Calculated properties

At the RS-DDH level, delta-GaSe (P6$_{3}$mc) shows a calculated band gap of 1.90 eV. Experiment gives GaSe (P63mc) a band gap of 2.3 eV (film, 3 layers, 77 K, scanning tunnelling spectroscopy).
At the DFT-HSE06 level, MnFe$_{4}$Pt$_{3}$Pd$_{4}$ (Pmmm) (remark: not the ground state) shows a magnetic moment of 1.72 μB per atom.
According to PET-OMat-S (machine-learned potential), Ag3Ni4Si (P4/mmm) (at 9 GPa) has a volume of 12.6 Å³ per atom.
At the DFT (LDA) level, Nb$_{3}$Ru$_{4}$Sn (R-3m) (remark: doubtful: it includes the strain energy of another functional's geometry) shows a formation energy of -0.18 eV per atom.
According to DFT-PBEsol, CoNi$_{5}$S$_{8}$ (F-43m) has a volume of 14.2 Å³ per atom.
At the DFT-PBEsol level, InSc$_{2}$CSn (P4/mmm) shows a reflectance at 589 nm of 52.95 %, a refractive index at 589 nm of 3.312, an extinction coefficient at 589 nm of 3.092, a refractive index at 193 nm of 1.241 and an extinction coefficient at 193 nm of 1.907.
According to B1WC, Pb$_{2}$GeO$_{4}$ (P2$_{1}$/c) has a calculated smallest direct gap of 3.861 eV.
At the PET-OMat-S (machine-learned potential) level, LaY$_{4}$ (I4/m) shows an elastic Debye temperature of 184.7 K.
According to DFT-r2SCAN, HfSc2Zn3 (P4/mmm) has a bulk modulus of 95 GPa.
At the HSEsol level, C$_{28}$H$_{12}$F$_{4}$N$_{4}$O$_{2}$S$_{2}$ (P-1) (at 3 GPa) shows a calculated smallest direct gap of 0.801 eV.
At the DFT-r2SCAN level, ordered Ga$_{0.6}$Al$_{0.4}$As (I-4m2) (-1.5% uniaxial strain along [100]) shows a lattice constant c of 28.49 Å, a density of 4.683 g/cm³, a mean distance to the nearest neighbour of 2.444 Å, a shortest distance from Al to its first shell of neighbours of 2.442 Å, a longest distance from Al to its first shell of neighbours of 2.456 Å and a mean transverse strain of 0.343 %.
According to DFT-HSE06, ordered In$_{0.75}$Ga$_{0.25}$N (R-3m) (at 2.5 GPa) has a change in volume of -1.134 %.
According to DFT-PBEsol, Mg2Zn2Se3Te (P3m1) (on the lattice of Cd2Zn2Se3Te) has a shear modulus (Hill average) of 18.45 GPa, a Young's modulus (Hill average) of 48.62 GPa, an elastic constant C11 of 69.48 GPa, an elastic constant C12 of 32.02 GPa and an elastic constant C13 of 27.16 GPa.
At the DFT-r2SCAN level, 87R-SiC (+2.4% biaxial strain in the (11-20) plane) shows a calculated smallest direct gap of 3.362 eV. When unstrained SiC (3C, F-43m) is measured, the smallest direct gap is 6.0 eV (298 K).
According to HSE06@PBE, a freestanding sheet of CdBr$_{2}$ (on the lattice of CdCl2) has a calculated band gap of 4.42 eV.
At the rVV10 level, C$_{4}$H$_{3}$BrN$_{2}$ (P2$_{1}$/c) (at 3 GPa) shows a hole mass (harmonic mean over directions) of 1.544 m_e.
According to PBEsol+DMFT, Ni$_{3}$S (C2/m) (at 5 GPa) has a largest lasting moment of a d shell in the paramagnet of 0.168 μB, a largest instantaneous moment of a d shell of 1.023 μB and a mass enhancement of the quasiparticles of 1.667.
According to r2SCAN+D3(BJ), ordered HfNBr$_{0.5}$I$_{0.5}$ (Pmm2) (remark: without LO-TO splitting) has a highest zone-center phonon of 688 cm⁻¹.
According to MEAM (force field), MoPt$_{3}$ (Pm-3m) (-1.5% biaxial strain in the (001) plane) has a volume of 14.7 Å³ per atom.
According to r2SCAN+SOC, MgMo$_{5}$S$_{8}$ (F-43m) has a volume of 18.5 Å³ per atom.
According to DFT-PBEsol, BaPbF6 (R-3) has a formation energy of -2.72 eV per atom.
At the DFT-PBEsol level, Ba$_{2}$DyBiO$_{6}$ (Fm-3m) shows a magnetic moment of 0.50 μB per atom.
According to PET-MAD-S 1.6 (machine-learned potential), Au6InSb (Pmm2) (+3% uniaxial strain along [100]) (remark: doubtful: it relaxed to a cell whose proportions differ from the given one's by over 8%) has a volume of 19.1 Å³ per atom.
At the vdW-DF3-opt2 level, PbHgSe$_{2}$ (I-42d) (on the lattice of CdHgSe2) shows a calculated band gap of 0.77 eV.